## As$_{3}$KMg$_{4}$ in R-3m
DFT-HSE06 results
density: 2.969 g/cm^3
mean nearest-neighbour (NN) spacing: 2.706 Å
lattice parameter along the a axis: 4.409 Å
c: 35.99 Å
d$_{avg}$ (As site to first-shell neighbours): 2.727 Å

## Al$_{3}$Bi$_{3}$GaP in Cm
DFT-r2SCAN results
density: 5.826 g/cm^3
mean nearest-neighbour (NN) spacing: 2.565 Å
lattice parameter along the a axis: 14.36 Å
b lattice parameter: 4.330 Å
c: 7.531 Å
conventional unit-cell parameter β: 100.1 deg

## Na3MnH6 in R-3
DFT-r2SCAN results
density: 2.032 g/cm^3
mean nearest-neighbour (NN) spacing: 1.843 Å
lattice parameter along the a axis: 5.357 Å
c: 12.82 Å
average nearest-neighbor distance at the 6-coordinate Mn site: 1.643 Å

## MgLuCu3Ag in R3m
DFT-r2SCAN results
density: 8.583 g/cm^3
mean nearest-neighbour (NN) spacing: 2.693 Å
lattice parameter along the a axis: 5.088 Å
c: 12.89 Å
average nearest-neighbor distance at the 16-coordinate Lu site: 3.052 Å

## Mg4LaAl3 in P4/mmm
DFT-r2SCAN results
density: 2.729 g/cm^3
mean nearest-neighbour (NN) spacing: 2.817 Å
lattice parameter along the a axis: 4.599 Å
c: 9.122 Å
d$_{avg}$ (Al site to first-shell neighbours): 2.751 Å

## Al$_{2}$Ni$_{3}$Sn in P-3m1
DFT-r2SCAN results
density: 7.448 g/cm^3
mean nearest-neighbour (NN) spacing: 2.471 Å
lattice parameter along the a axis: 4.152 Å
c: 5.207 Å
d$_{avg}$ (Ni site to first-shell neighbours): 2.709 Å

## NaRuPb2O6 in R3
DFT-r2SCAN results
density: 7.814 g/cm^3
lattice parameter along the a axis: 5.648 Å

## Se$_{3}$TlY in R3m
rev-vdW-DF2 results
density: 6.028 g/cm^3
mean nearest-neighbour (NN) spacing: 2.728 Å
lattice parameter along the a axis: 4.201 Å
c: 28.67 Å
average nearest-neighbor distance at the 4-coordinate Tl site: 2.702 Å

## GdGeO in C2/m
DFT-PBEsol results
density: 7.620 g/cm^3
mean nearest-neighbour (NN) spacing: 2.353 Å
lattice parameter along the a axis: 6.669 Å
b lattice parameter: 3.852 Å
c: 8.634 Å
conventional unit-cell parameter β: 104.9 deg

## KTaO3 in Pm-3m, started as P4mm
DFT-PBEsol results
density: 7.032 g/cm^3
mean nearest-neighbour (NN) spacing: 2.158 Å
lattice parameter along the a axis: 3.985 Å
shortest Ta nearest-neighbor distance: 1.993 Å
expt.: density 7.022 g/cm³ (cubic perovskite, calculated from crystal structure), a = 3.99 Å (perovskite, cubic perovskite cell)

## Ag$_{2}$CaCl$_{4}$ in C2/m
DFT-r2SCAN results
density: 3.639 g/cm^3
mean nearest-neighbour (NN) spacing: 2.559 Å
lattice parameter along the a axis: 12.12 Å
b lattice parameter: 4.198 Å
c: 7.343 Å
conventional unit-cell parameter β: 103.7 deg

## Ag$_{2}$PbSe$_{2}$Te in Cmc2$_{1}$
DFT-r2SCAN results
density: 6.373 g/cm^3
mean nearest-neighbour (NN) spacing: 2.662 Å
lattice parameter along the a axis: 13.14 Å
b lattice parameter: 7.661 Å
c: 7.336 Å
average nearest-neighbor distance at the 4-coordinate Pb site: 2.796 Å

## ZnSnSb2 in P-4m2
DFT-r2SCAN results
density: 5.628 g/cm^3
mean nearest-neighbour (NN) spacing: 2.691 Å
lattice parameter along the a axis: 4.486 Å
c: 6.271 Å
average nearest-neighbor distance at the 4-coordinate Sb site: 2.740 Å
expt.: ZnSnSb2 (sphalerite, F-43m): density 5.67 g/cm³

## Ag$_{2}$O$_{5}$Sc$_{2}$Se$_{2}$Sr$_{3}$ in I4/mmm
DFT-r2SCAN results
density: 5.598 g/cm^3
mean nearest-neighbour (NN) spacing: 2.381 Å
lattice parameter along the a axis: 4.134 Å
c: 28.00 Å
average nearest-neighbor distance at the 4-coordinate Ag site: 2.769 Å
expt.: a = 4.134, c = 27.808 Å (powder XRD)

## CuInTi$_{2}$ in P4/mmm
DFT-r2SCAN results
density: 6.821 g/cm^3
mean nearest-neighbour (NN) spacing: 2.802 Å
lattice parameter along the a axis: 3.962 Å
c: 4.250 Å
average nearest-neighbor distance at the 12-coordinate In site: 2.871 Å

## Pb4Sb2O in I4/mmm
DFT-PBEsol results
density: 9.357 g/cm^3
mean nearest-neighbour (NN) spacing: 2.717 Å
lattice parameter along the a axis: 4.871 Å
c: 16.28 Å
d$_{avg}$ (Pb site to first-shell neighbours): 2.528 Å